MACE-MPA-0+D3(BJ) (machine-learned potential) predicts that RuSn<sub>2</sub>ZrBa<sub>4</sub>O<sub>12</sub> (R-3m, rhombohedral) (remark: without LO-TO splitting) has a top optical phonon of 804 cm-1.
r²SCAN predicts that CsCN (Pmmn, orthorhombic) has a lowest optical phonon at the zone centre (negative if imaginary) of 26.26 cm⁻¹, a mean electronic relative permittivity of 2.072 and a long-wavelength refractive index (mean over directions) of 1.439.
r²SCAN gives Zn<sub>4</sub>Be<sub>3</sub>S<sub>5</sub>Se<sub>2</sub> (R3m, rhombohedral) a mean electron mass of 0.27 m_e.
HSE06 predicts that Al<sub>2</sub>PSb (Fdd2, orthorhombic) (I-42d order) has a calculated band gap of 1.8 eV.
PBEsol predicts that Hg<sub>4</sub>Mg<sub>3</sub>Se<sub>7</sub> (R3m, rhombohedral) has a shear modulus (Hill average) of 14.31 GPa, a Young's modulus (Hill average) of 39.16 GPa, an elastic constant C11 of 73.95 GPa, an elastic constant C12 of 40.44 GPa, an elastic constant C13 of 34.98 GPa and an elastic constant C33 of 76.34 GPa.
HSE12s gives Pt<sub>2</sub>Y<sub>2</sub>O<sub>5</sub> (P4<sub>2</sub>/m, tetragonal) a calculated smallest direct gap of 3.681 eV.
LDA (VWN) gives Fe2InSi (P4/mmm) a density of states within about 0.2 eV of the Fermi level of 1.044 states/eV per atom, a mean Fermi velocity of 2.320 10⁵ m/s, a spin polarisation near the Fermi level of -48.14 % and a largest spin moment on one atom of 0.659 μB.
PBEsol predicts that TlHBr2 (I4/mcm) has a mean electron mass of 0.27 m_e.
r²SCAN gives Cs<sub>2</sub>SiH<sub>6</sub> (Fm-3m, cubic) (-2% uniaxial strain along [001]) a calculated smallest direct gap of 3.167 eV.
EAM (force field) gives AlNiPdTi (P-6m2, hexagonal) (-1% biaxial strain in the (10-10) plane) a volume of 16 Å³/atom.
MACE-MPA-0 (machine-learned potential) predicts that Nb2Fe3Co (P63/mmc) has an energy of formation of -0.1 eV/atom.
SevenNet-l3i5 (machine-learned potential) predicts that Zr4Ta2SiC4 (C2/m) (at 4 GPa) has a volume of 14 Å³/atom.
N12-SX predicts that SnCa<sub>3</sub>F<sub>2</sub> (Cmcm, orthorhombic) (at 1.5 GPa) has a calculated band gap of 1.4 eV.
PBEsol predicts that InGaCdO4 (R3m) has a calculated band gap of 0.7 eV.
r²SCAN gives AuNi<sub>2</sub>Ti (P4/mmm, tetragonal) an energy of formation of -0.3 eV/atom.
PBE0 gives CsNiF3 (Pm-3m) a largest spin moment on one atom of 1.743 μB. As measured, CsNiF3 (P63/mmc) has an ordered moment of 2.26 μB (for Ni, neutron diffraction).
PBEsol predicts that AgIn₃N₂Se₂ (P-4m2, no. 115) has a volume of 21 Å³/atom.
r²SCAN gives AlIn<sub>3</sub>As<sub>2</sub>Sb<sub>2</sub> (P-4m2, tetragonal) (remark: doubtful: the gap is so narrow that the bands may be inverted) a mean electron mass of 0.03 m_e.
SCAN+rVV10 predicts that MoScN<sub>2</sub> (R-3m, rhombohedral) has a density of states within about 0.2 eV of the Fermi level of 0.348 states/eV per atom and a mean Fermi velocity of 5.531 10⁵ m/s.
r²SCAN predicts that a two-dimensional crystal of Sn<sub>3</sub>TiSe<sub>8</sub> (+1.5% uniaxial strain in its plane, at right angles to a shortest lattice vector, other dimensions held) has an electron affinity of 5.9 eV.
r²SCAN gives Mo<sub>3</sub>C<sub>2</sub> (P4/mbm, tetragonal) a density of 9.397 g/cm³, a mean distance to the nearest neighbour of 2.247 Å, a lattice constant a of 6.112 Å, a lattice constant c of 2.951 Å and a mean distance from the C site to its first shell of neighbours of 2.233 Å.
r²SCAN predicts that Al<sub>5</sub>PAs<sub>3</sub>Sb (C2, monoclinic) (C2 order with 50% unlike pairs) has a hole mass (harmonic mean over directions) of 0.285 m_e and an energy relative to the Imm2 order with 20% unlike pairs of -2.553 meV/atom.
LDA gives AlScY<sub>2</sub>N<sub>4</sub> (Pmm2, orthorhombic) a calculated band gap of 0.2 eV.
r²SCAN-L predicts that GeSe<sub>2</sub> (P4<sub>1</sub>2<sub>1</sub>2, tetragonal) has a mean electron mass of 0.60 m_e.
BEEF-vdW gives Pb6SiGeO2 (P4/mmm) a lowest optical phonon at the zone centre (negative if imaginary) of -74.85 cm⁻¹.
BEEF-vdW gives Co3NiGe4 (C2/m) a density of states within about 0.2 eV of the Fermi level of 0.519 states/eV per atom.
r²SCAN predicts that AlGa<sub>3</sub>Co<sub>4</sub> (R-3m, rhombohedral) has a bulk modulus of 202 GPa.
PET-OMat-S (machine-learned potential) gives RbSiTe<sub>2</sub> (I4/mcm, tetragonal) a volume of 35 Å³/atom.
PET-OMAD-S (machine-learned potential) predicts that RhKS<sub>2</sub> (R3m, rhombohedral) (remark: without LO-TO splitting) has a top optical phonon of 323 cm-1.
mBEEF predicts that InAlSc<sub>4</sub>Si<sub>4</sub> (P4/m, tetragonal) (+6.75% shear strain between [110] and [001]) has a reflectance at 589 nm of 51.75 %, a refractive index at 589 nm of 3.800, an extinction coefficient at 589 nm of 2.909, a refractive index at 193 nm of 1.583 and an extinction coefficient at 193 nm of 2.399.
SCAN predicts that Na<sub>2</sub>H<sub>4</sub>InO<sub>4</sub>Cl (P4/nmm, tetragonal) (remark: doubtful: it includes the strain energy of another functional's geometry) has an energy of formation of -1.5 eV/atom.
PBEsol predicts that SnKP (P6<sub>3</sub>mc, hexagonal) has a lowest optical phonon at the zone centre (negative if imaginary) of 41.59 cm⁻¹.